First-principles data

Calculations on a Ca_Li center (next to 4 Bi and 4 Li) in cubic Li3Bi (1-in-24 replacement) with PBEsol yield a lattice constant a of 6.766 Å, a mean distance from the doped site to its 8 nearest neighbours of 3.118 Å and a change in volume per atom of 5.242 %.
Calculations on S substituting for Cl in K3BaSe2Cl (space group P4/mmm) (1 in 4) with PBEsol yield a substitution energy of 2.18 eV.
Calculations on ordered Cs0.25Rb0.75AsO2 (space group No. 6) with PBE+D3(BJ) (remark: doubtful: the k-points may have missed a band edge, or a crossing of bands) yield a mean electron mass of 2.99 m_e.
With PBE, we obtain for potassium nickel sulfide (KNiS2) (space group No. 15) a lattice constant a of 6.874 Å, a lattice constant b of 10.80 Å, a lattice constant c of 5.528 Å, a density of 2.841 g/cm³, a mean distance to the nearest neighbour of 2.444 Å and a β of the conventional cell of 112.7 °.
Calculations on the (001) face of Na3SbS4 (space group No. 217) (film 14.2 angstroms in thickness) with r2SCAN yield a mean distance to the nearest neighbour of 2.559 Å, a distance between the film's outermost nuclei of 13.55 Å and a shortest distance between two atoms of 2.336 Å.
Calculations on a two-dimensional structure of O1-NiO2 (space group No. 164) (2 ML) with LDA yield a cleavage energy of 0.40 J/m2.
In the lab, CdGa2S4 (I-4) shows an electron mass of 0.21 m_e (single crystal, along c, 10 K, analysis of measured exciton spectra). Calculations on cadmium gallium sulfide (CdGa2S4) (space group No. 5) with WC yield a mean electron mass of 0.21 m_e.
With PBEsol, we obtain for Fe substituting for Ni in rutile NiF2 (space group P42/mnm) (1 in 8) a lattice constant a of 4.643 Å, a lattice constant c of 3.062 Å, a mean distance from the doped site to its 6 nearest neighbours of 2.014 Å and a change in volume per atom of 1.334 %.
With PBEsol, we obtain for the (11-20) face of AlBP2 (space group No. 156) (film 3.5 angstroms in thickness) a calculated smallest direct gap of 1.208 eV.
Calculations on a neutral V_Ge center (next to 3 Ge and 1 Sn) in Ge2Sn (space group No. 164) (24-atom cell, Sn-rich growth conditions) with PBEsol (remark: doubtful: it includes the strain energy of another functional's geometry) yield a defect formation energy of 0.84 eV.
With AM05, we obtain for the (111) face of L12 PdNi3 (space group No. 221) (film 8.4 angstroms in thickness) (remark: doubtful: it includes the strain energy of another functional's geometry) a surface energy of 2.26 J/m2.
Calculations on Cd2AsCl (space group No. 156) with MACE-MPA-0+D3(BJ) (machine-learned potential) (remark: doubtful: it relaxed to a cell whose proportions differ from the given one's by over 8%) yield an energy of formation of -0.35 eV/atom.
Calculations on the (100) face of ordered AlSe0.5S0.5 (space group No. 31) (film 3.7 angstroms in thickness) with LDA yield an ionization energy of 5.81 eV.
Calculations on a two-dimensional structure of ordered MnPSe0.5S2.5 with PBEsol (remark: not the ground state) yield a calculated band gap of 0.00 eV.
Calculations on a two-dimensional structure of hafnium zirconium sulfide (Hf2ZrS6) (space group No. 148) (thickness 1 layer) with PBE+D3(BJ) yield an ionization energy of 6.37 eV.
Calculations on a neutral H vacancy (site 2 of 2) in Mg3H4O5 (space group P-3m1) (48-atom cell) with PBE+D3(BJ) yield a mean outward shift of the defect site's first shell of neighbours of -0.196 Å and a largest shift of a host atom of 0.428 Å.
Calculations on the (11-20) surface of wurtzite ZnS (space group P63mc) (7.7 Å film) with PBE yield a mean distance to the nearest neighbour of 2.292 Å, a distance between the film's outermost nuclei of 6.032 Å and a shortest distance between two atoms of 2.264 Å.
With PBE, we obtain for a (001)-oriented slab of manganese phosphide (MnP) (≈9 Å thick, P → B substitution at the outermost P sites) a mean distance to the nearest neighbour of 2.163 Å, a height between the outermost atoms of 6.607 Å and a distance from a replaced site to the nearest atom of the rest of the film of 2.066 Å.
As measured, LiMgP (F-43m) has a band gap of 2.3 eV (cubic MgAgAs type (C1b, half-Heusler), powder, 300 K, UV-Vis diffuse reflectance). With HSE06@PBE, we obtain for alpha-LiMgP a calculated widest gap near the Fermi level of 2.207 eV and a calculated gap between filled and empty levels of 2.207 eV.
Experiment gives GeSe (Pnma) a band gap of 1.26 eV (nanostructure, 4 layers, diffuse reflectance). Calculations on a two-dimensional structure of alpha-GeSe (space group No. 62) (2 ML) with GLLB-SC yield a calculated band gap of 1.77 eV.
With LDA, we obtain for an As_S center (site 2 of 2) in Mg3S2Se (space group No. 156) (1-in-8 replacement) (remark: doubtful) a net spin moment of the cell of 0.998 μB.
Calculations on a two-dimensional structure of tantalum tin selenide (TaSnSe4) (space group No. 10) (3 ML) with r2SCAN yield a density of states within about 0.2 eV of the Fermi level of 0.384 states/eV per atom.
With LDA, we obtain for the (110) face of potassium selenide (K2Se3) (space group No. 36) (film 12.0 angstroms in thickness) a mean distance to the nearest neighbour of 2.709 Å, a distance between the film's outermost nuclei of 11.06 Å and a shortest distance between two atoms of 2.373 Å.
Calculations on a two-dimensional structure of ordered Bi2S1.5Te1.5 with revPBE+D3(BJ) yield a calculated widest gap near the Fermi level of 0.583 eV and a calculated gap between filled and empty levels of 0.583 eV.
Calculations on NaScSTe (space group No. 160) with BLYP yield a mean electron mass of 0.80 m_e.
With PBEsol, we obtain for the (100) face of ZrGeO4 (space group No. 119) (film 3.9 angstroms in thickness) an ionization energy of 7.66 eV.
With PET-MAD-S 1.6 (machine-learned potential), we obtain for Ti3SeS2 (space group Cm) a lowest optical phonon at the zone centre (negative if imaginary) of 132.5 cm⁻¹.
With PBEsol, we obtain for the (111) surface of L12 LaSn3 (space group Pm-3m) (5.5 Å film) a work function of 3.64 eV.
With PBEsol, we obtain for the (100) face of In2BSb3 (space group No. 44) (film 4.2 angstroms in thickness) an electron affinity of 3.94 eV.
With PBE, we obtain for ZrSi4GeN8 (space group No. 82) a mean electronic relative permittivity of 5.660, a long-wavelength refractive index (mean over directions) of 2.379 and a birefringence (extraordinary less ordinary index) of 0.003.
Calculations on a two-dimensional structure of ordered GaTe0.5S0.5 with HSE06 yield an ionization energy of 6.00 eV.
Calculations on In2GeSiO7 (space group No. 8) with PBEsol yield a volume of 12.5 Å³/atom.